Calculated properties

| compound | symmetry | case | theory | remark | result | experiment |
|---|---|---|---|---|---|---|
| tetragonal LaSi2NbO8 | I-4m2 | - | DFT-PBE | doubtful: the k-points may have missed a band edge, or a crossing of bands | electron effective mass m* 3.52 m₀ | - |
| InGaAsSb | R3m | -1% uniaxial strain along [0001] | DFT-PBEsol | - | electronic density of states near the Fermi level (within about 0.2 eV) 0.105 states/eV per atom; elastic strain energy 0.741 meV per atom; uniaxial stress (tension positive) -0.842 GPa | - |
| tetragonal PbPdHfO4 | I4mm | - | DFT-HSE06 | - | calculated lowest direct bandgap 1.602 eV | - |
| NbN | Fm-3m | - | DFT-r2SCAN | - | B_0 325 GPa | bulk modulus = 348 GPa |
| rhombohedral ordered In1.5Ga0.5O3 | R3 | under uniaxial strain of -1.2% in the [0001] direction | PET-MAD-S 1.6 (machine-learned potential) | - | elastic strain energy 1.004 meV per atom; uniaxial stress (tension positive) -2.271 GPa | - |
| PbO-type iron monoselenide | - | - | DFT (LDA) | doubtful: the cells may be in different spin or electronic states, so their differences needn't come from the stated change | B_0 69 GPa | bulk modulus = 31 GPa (high-resolution neutron powder diffraction) |
| cubic strontium titanium trioxide | - | (111)-plane biaxial strain: +1.5%, cell clamped out of plane | PBE0 | - | calculated bandgap energy 3.94 eV | unstrained SrTiO3 (Pm-3m): band gap = 3.1 eV (powder, diffuse reflectance) |
| monoclinic ordered Hf0.5Ti0.5O2 | Pc | under uniaxial strain of -1.5% in the [001] direction | DFT-r2SCAN | - | longest Hf bond length in the first coordination shell 2.361 Å; ⟨ε_⊥⟩ 0.411 % | - |
| In2SeS | - | sheet, +2% uniaxial strain in its plane, at right angles to a shortest lattice vector | PBEsol+D3 | - | electron effective mass m* 0.20 m₀ | - |
| monoclinic Na2ZnSe2 | P21/c | constrained to the Na2ZnS2 lattice | HSE06@PBE | - | calculated lowest direct bandgap 2.869 eV | unstrained Na2ZnSe2 (Ibam): band gap = 2.9 eV (powder, diffuse reflectance) |
| hexagonal InAlTe3 | P63/mmc | 2 GPa | PET-OMat-S (machine-learned potential) | - | volume 31.0 A^3/atom | - |
| trigonal ordered Cd0.5Zn0.5Te | P3m1 | - | HSE06@PBE | - | calculated bandgap energy 1.65 eV | - |
| monoclinic GeSi2N4 | Pm | uniaxial strain ∥ [100]: +3%, transverse dimensions constant | GFN1-xTB (tight binding) | - | calculated bandgap energy 3.36 eV | - |
| tetragonal TlGaBi2 | P4/mmm | - | r2SCAN+rVV10 | doubtful | mean Fermi speed 9.397 10⁵ m/s | - |
| tetragonal NiMo | P4/mmm | - | SevenNet-l3i5 (machine-learned potential) | - | B_0 281 GPa | - |
| trigonal HfMoN2 | P-3m1 | - | DFT-PBEsol | - | mean Fermi speed 3.869 10⁵ m/s | - |
| GaAlO3 | R3 | - | DFT-r2SCAN | - | formation energy per atom -2.61 eV atom⁻¹ | - |
| Fe2CoNi2 | I4mm | - | WC | - | electronic density of states near the Fermi level (within about 0.2 eV) 0.901 states/eV per atom; spin polarization near the Fermi level -52.44 %; maximum site-projected spin moment 2.471 Bohr magnetons | - |
| ZnSiO3 | R32 | -3% uniaxial strain along [0001] | MACE-MPA-0 (machine-learned potential) | - | volume 9.0 A^3/atom | unstrained ZnSiO3 (C2/c): volume = 11.05 Å³/atom (diffraction) |
| orthorhombic ordered InP0.5As0.5 | Ima2 | - | DFT-PBEsol | - | volume 26.6 A^3/atom | - |
| hexagonal TaReTe4 | P-6m2 | - | rev-vdW-DF2 | - | volume 26.1 A^3/atom | - |
| orthorhombic ordered Sn0.5Ge0.5O2 | Pmn21 | +2% equibiaxial strain in (010) | HSE06@PBE | - | calculated lowest direct bandgap 2.006 eV | - |
| tetragonal YSc2N3 | I4/mmm | - | DFT-PBEsol | - | volume 12.3 A^3/atom | - |
| MnSnO3 | R3c | at 2.5 GPa | DFT-r2SCAN | - | calculated bandgap energy 0.00 eV | - |